Simulation summary

Ti₄Fe (space group I4/m), ε_biax = +1.6% in the (001) plane, all other strains zero
functional: GGA-PBEsol
lowest q = 0 optical phonon frequency ν_opt (minus sign if imaginary): 86.95 cm^-1

Sr₂ZnAsBi (space group P2₁/m)
functional: PET-OMAD-S+D3(BJ) (machine-learned potential)
Hill-averaged shear modulus GH: 18.36 GPa
Hill-averaged Young's modulus: 46.33 GPa
Poisson's ratio νH in the Hill approximation: 0.262
longitudinal sound velocity vl (polycrystalline): 3.080 km/s
polycrystalline shear wave velocity: 1.750 km/s
θD from elastic constants: 188.4 K

KZnAuSe₂ (space group Cmme)
functional: GGA-PBEsol
volume: 26.0 Å³/atom

wurtzite boron arsenide
functional: GGA-PBEsol
volume: 13.6 Å³/atom
measured: BAs (F-43m): volume 13.63 Å³/atom (diffraction)

AlYPd₂ (space group P4/mmm)
functional: HSE
theoretical band-gap energy: 0.00 eV

Hf₂Pb (space group Cmcm), same cell size and shape as Ti₂Pb
functional: GGA-PBEsol
density of states N(E) averaged over approximately EF ± 0.2 eV: 0.637 states/eV per atom

ZnO2 (space group Pa-3)
functional: SCAN+rVV10
E_form: -0.99 eV per atom
measured: formation enthalpy -300 kJ/mol

La7Al (space group Fm-3m), on the lattice of La7In
functional: r²SCAN
average nearest-neighbor distance ⟨dNN⟩: 3.641 Å
mean Al-site bond distance (CN = 12): 3.641 Å

ZrTi₂Si₂ (space group P4/mbm)
functional: PET-OMAD-S (machine-learned potential)
C44: 96.56 GPa
Poisson's ratio νH in the Hill approximation: 0.210
longitudinal sound velocity vl (polycrystalline): 7.130 km/s
polycrystalline shear wave velocity: 4.319 km/s
θD from elastic constants: 564.7 K

AgNbWAl9 (space group Fmm2)
functional: HSE
volume: 15.8 Å³/atom

TiTaPtAl₅ (space group P4/mmm)
functional: r²SCAN
density of states N(E) averaged over approximately EF ± 0.2 eV: 0.674 states/eV per atom

Cu₃AgBr₄Cl₄ (space group C2/m)
functional: OFR2
remark: doubtful: it includes the strain energy of another functional's geometry
mixing enthalpy with respect to P2/m AgBrCl and P2/m CuBrCl: -3.935 meV per atom

CsAcSe₂ (space group P6₃/mmc), -0.8% isotropic strain within the (112̄0) plane
functional: HSE
theoretical smallest direct gap: 3.475 eV

Ir₂PdMg₃ (space group Cmmm)
functional: GGA-PBEsol
θD from elastic constants: 338.1 K

ScSbO₄ (space group P2₁/c)
functional: LDA
theoretical smallest direct gap: 2.251 eV

CaAg₂TiS₄ (space group I4̄)
functional: MACE-MPA-0 (machine-learned potential)
C44: 10.97 GPa
Poisson's ratio νH in the Hill approximation: 0.402
longitudinal sound velocity vl (polycrystalline): 4.033 km/s
polycrystalline shear wave velocity: 1.635 km/s
θD from elastic constants: 187.4 K

CsRbSn2O3 (space group C2)
functional: r²SCAN
conduction-band effective mass: 0.99 m0

AuZnIn (space group F4̄3m)
functional: SG4
remark: without LO-TO splitting
ω_max(Γ): 148 cm^-1

FeSbAs (space group Pmn2₁)
functional: HSE12
volume: 17.0 Å³/atom

HfPtZn₄ (space group P6/mmm)
functional: GGA-PBEsol
C33: 240.9 GPa
C44: 47.63 GPa
ħω_p (directional average): 4.690 eV
Drude ħω_p (ab-plane component): 4.370 eV
Drude plasma frequency for light polarized along c: 5.273 eV
direction-averaged resistivity scaling figure of merit (ρ0λ): 16.33 10⁻¹⁶ Ω m²

HfAu (space group P4/nmm)
functional: GGA-PBEsol
ρ_calc: 16.64 g cm⁻³
average nearest-neighbor distance ⟨dNN⟩: 2.822 Å
a-axis lattice constant: 3.461 Å
unit-cell parameter c: 6.258 Å
mean Au-site bond distance (CN = 14): 3.077 Å
measured: a = 3.46 Å (TiCu type (B11))

Mg₂Zn₂Se₃Te (space group Pm)
functional: B1WC
theoretical smallest direct gap: 2.348 eV

V₆Mn₄CoPd (space group I4/mmm)
functional: r²SCAN
remark: doubtful
lowest q = 0 optical phonon frequency ν_opt (minus sign if imaginary): 105.7 cm^-1

fluorite-type nickel disilicide, +2% uniaxial strain parallel to [110]
functional: BEEF-vdW
volume: 13.5 Å³/atom
measured: unstrained NiSi2 (Fm-3m): volume 13.17 Å³/atom (diffraction)